DFT results

| Compound | Symmetry | Functional | Result | experimental value |
|---|---|---|---|---|
| Ba3 Mg1 Se4 | Pm3̄m | PET-OMAD-S (machine-learned potential) | bulk elastic modulus 41 GPa | - |
| Se | Cmcm | rev-vdW-DF2 | cell volume per atom 29.0 Å^3/atom | Se (P21/c): volume = 29.81 Å³/atom (299 K, diffraction) |
| Cu1 Zn6 | Fm3̄m | HISS | theoretical energy gap 0.00 eV | - |
| SrCuSn2Si | I4mm | r2SCAN+rVV10 | cell volume per atom 22.7 Å^3/atom | - |